With PBEsol, we obtain for In4 N1 P3 (P3m1, no. 156) a volume of 23 Å³ per atom. With PBEsol, we obtain for I4 In1 K2 Tl1 (P2/m, no. 10) a shear modulus (Hill average) of 6.26 GPa, a Young's modulus (Hill average) of 16.47 GPa, a Poisson's ratio (Hill average) of 0.315, a longitudinal speed of sound in a polycrystal of 2.276 km/s and a transverse speed of sound in a polycrystal of 1.182 km/s. With PBEsol, we obtain for Ga2 La1 Pt2 Sc1 (P-3m1, no. 164) a volume of 19 Å³ per atom. Calculations on Cd1 Pb1 Se4 Sn2 (C2/m, no. 12) (+3% biaxial strain in (010), no Poisson relaxation) with r2SCAN+rVV10 yield an energy relative to the unstrained cell of 15.84 meV/atom and a mean in-plane stress, positive in tension of 2.801 GPa. Calculations on wolframite-type magnesium molybdate with DD-r2SCANH yield a computed band gap of 4.7 eV. In the lab, MgMoO4 (C2/m) shows an optical gap of 4.97 eV (the energy at which the edge's Urbach tails converge, from 100 to 500 K, by optical absorption, on a single crystal). Calculations on I1 O6 Pt1 Rb1 (P312, no. 149) with PBEsol yield an elastic constant C33 of 51.03 GPa, an elastic constant C44 of 13.49 GPa, a Poisson's ratio (Hill average) of 0.305, a longitudinal speed of sound in a polycrystal of 4.000 km/s, a transverse speed of sound in a polycrystal of 2.121 km/s and an elastic Debye temperature of 277.0 K. With mTASK, we obtain for In1 Sb1 Se3 (Cmc2_1, no. 36) a computed smallest direct gap of 1.434 eV. In the lab, In1 Sb1 Se3 (Pnma) shows a band gap of 0.92 eV (optical measurement). Calculations on MnAlO3 (R-3) with r2SCAN (remark: not the ground state) yield a lowest optical phonon at the zone centre (negative if imaginary) of -564.7 cm⁻¹. Calculations on MgSiPAs (I212121) with PET-MAD-S 1.6 (machine-learned potential) (remark: without LO-TO splitting) yield a highest zone-center phonon of 451 cm⁻¹. With r2SCAN+D3(BJ), we obtain for Bi2Te3-type indium(III) telluride (R-3m, no. 166) (uniaxial [0001] strain of +2.4%) (remark: without LO-TO splitting) a highest zone-center phonon of 158 cm⁻¹. Calculations on Cr1 Mn2 Ni1 (Fm-3m, no. 225) (+3.6% biaxial strain in (001), no Poisson relaxation) with LDA (remark: doubtful) yield a magnetic moment of 1.0 μB per atom. Calculations on Ba1 Mg1 Sr2 (Fm-3m, no. 225) with HSE06 (remark: without LO-TO splitting) yield a highest zone-center phonon of 111 cm⁻¹. Calculations on La6Zn4AlGa (I4/mmm) with r2SCAN yield a density of states within about 0.4 eV of the Fermi level of 0.870 states/eV per atom. With MACE-MPA-0 (machine-learned potential), we obtain for Fe1 Nb1 V1 (Imma, no. 74) a formation energy of -0.2 eV per atom. With DD-r2SCANH, we obtain for FrKI2 (R-3m) (+3% biaxial strain in the (0001) plane, other dimensions held) a computed smallest direct gap of 6.096 eV. Calculations on Ge1 Mg3 O8 Zn3 (C2/m, no. 12) with r2SCAN yield a lowest optical phonon at the zone centre (negative if imaginary) of 92.64 cm⁻¹, a mean electronic relative permittivity of 3.575 and a long-wavelength refractive index (mean over directions) of 1.891.